Computed values

compound; space group; system; functional; remark; result; lab value
Pb6Zn4Se4TeS5; Pm, No. 6; with the lattice vectors of Pb6Sn4Se4TeS5; HSE06; -; theoretical smallest direct gap 1.441 eV; -
PbGeTe6; P4/mmm, No. 123; -; r2SCAN; -; formation energy -0.03 eV/atom; -
HfSSe; P63mc, No. 186; -; TASK; -; hole mass (harmonic mean over directions) 0.385 m_e; -
C14H8S2; P21/c, No. 14; with the lattice vectors of C14H8Se2; HLE17; -; theoretical smallest direct gap 2.889 eV; unstrained C14H8S2 (P21/c): optical gap = 3.25 eV (powder, absorption edge in diffuse reflectance)
Pd2P; Cmc21, No. 36; -; PBEsol; -; volume 14.2 Å³/atom; -
Ti2V2CN3; Cmmm, No. 65; +3.6% [001] uniaxial strain; GFN1-xTB (tight binding); -; "energy relative to the unstrained cell 7.953 meV/atom; uniaxial stress, positive in tension 9.024 GPa"; -
CCl3F3Si; C2/m, No. 12; -; LDA; -; volume 18.1 Å³/atom; volume = 21.24 Å³/atom (diffraction)
NpCuS2; P21/c, No. 14; -; PBEsol; -; volume 17.5 Å³/atom; -
Zr2Ir3CuSi4; P-4m2, No. 115; +2% isotropic strain within the (001) plane; HSE06; -; volume 15.6 Å³/atom; -
YRuPO; P4/nmm, No. 129; +1% isotropic strain within the (001) plane; r2SCAN; -; strain normal to the (001) plane -1.130 %; -
ZrRuSi; P-62m; +1.2% shear strain between [1-100] and [0001]; r2SCAN; -; "reflectance at 589 nm 54.01 %; refractive index at 589 nm 4.285; extinction coefficient at 589 nm 3.055; refractive index at 193 nm 1.772; extinction coefficient at 193 nm 1.797"; -
SbSe2; P-3m1, No. 164; -; mBEEF; doubtful: it includes the strain energy of another functional's geometry; energy relative to the C2/m structure 69.37 meV/atom; -
MgZn2O3; P3m1, No. 156; -1.2% [11-20] uniaxial strain; rigid-ion Morse (force field); -; "energy relative to the unstrained cell 0.532 meV/atom; uniaxial stress, positive in tension -1.210 GPa"; -
TiV2Mn; Fm-3m, No. 225; -; PBEsol; -; theoretical band gap 0.00 eV; -
Ca2NCl (calcium nitride chloride); R-3m, No. 166; shear strain of +3% between the [1-100] and [11-20] directions; TPSS; -; theoretical band gap 2.30 eV; -
YAg5; C2/m, No. 12; -; r2SCAN; -; theoretical band gap 0.00 eV; -
LaZn2SbAs; P4/nmm, No. 129; -; r2SCAN; -; "density 6.808 g/cm³; mean distance to the nearest neighbour 2.726 Å; lattice constant a 4.921 Å; lattice constant c 9.393 Å; mean distance from the Zn site to its first shell of neighbours 2.668 Å"; -
CrPt5; P4/mmm; -; r2SCAN; -; "density of states within about 0.2 eV of the Fermi level 1.174 states/eV per atom; spin polarisation near the Fermi level 36.69 %; largest spin moment on one atom 3.000 μB"; -
ScPO4 (scandium phosphate); Cmcm, No. 63; -; PBEsol; -; "lowest optical phonon at the zone centre (negative if imaginary) 135.6 cm⁻¹; mean electronic relative permittivity 3.477; long-wavelength refractive index (mean over directions) 1.865"; -
BeCuGaS3; Cc, No. 9; -; r2SCAN; -; mean electron effective mass 0.28 m_e; -
Pd6InGe; Fmmm, No. 69; -; BEEF-vdW; -; formation energy -0.29 eV/atom; -
Sc3SnP2; P63/mmc, No. 194; -; r2SCAN+D3(BJ); -; volume 20.4 Å³/atom; -
Sc4Al3N7; R3m, No. 160; -; r2SCAN; -; hole mass (harmonic mean over directions) 0.463 m_e; -
ScO2 (scandium dioxide); P42/mnm, No. 136; -; r2SCAN; -; "density 3.376 g/cm³; mean distance to the nearest neighbour 2.073 Å; lattice constant a 4.851 Å; lattice constant c 3.218 Å; shortest distance from Sc to another atom 2.073 Å"; -
ScHf2NbO8; I-4m2, No. 119; -; mBJ; -; hole mass (harmonic mean over directions) 3.284 m_e; -
SnBr3; R-3, No. 148; -; LDA; -; theoretical band gap 2.09 eV; -
KSnTa2O6; Fm-3m; -; r2SCAN; -; "density of states within about 0.2 eV of the Fermi level 0.271 states/eV per atom; shear modulus (Hill average) 86.32 GPa; Young's modulus (Hill average) 227.6 GPa; elastic constant C11 416.6 GPa; elastic constant C12 105.2 GPa; elastic constant C44 56.87 GPa"; -
ordered Bi2S1.5Te1.5; Cm, No. 8; +3% isotropic strain within the (0001) plane; r2SCAN+D3(BJ); -; "longest distance from Te to its first shell of neighbours 3.048 Å; strain normal to the (0001) plane -3.399 %"; -
HfZrNb2Ga2; I4mm; -; rMS-RPBEl; doubtful: it includes the strain energy of another functional's geometry; energy relative to the P4/mmm order -0.017 meV/atom; -
BaSrPt2O6; P3m1, No. 156; -; mBEEF; -; formation energy -1.74 eV/atom; -
La2Lu2SiGeO; I4mm, No. 107; -; SevenNet-l3i5 (machine-learned potential); -; volume 23.2 Å³/atom; -
PtCo3Al; Imm2, No. 44; -; PBEsol; -; lowest optical phonon at the zone centre (negative if imaginary) 109.2 cm⁻¹; -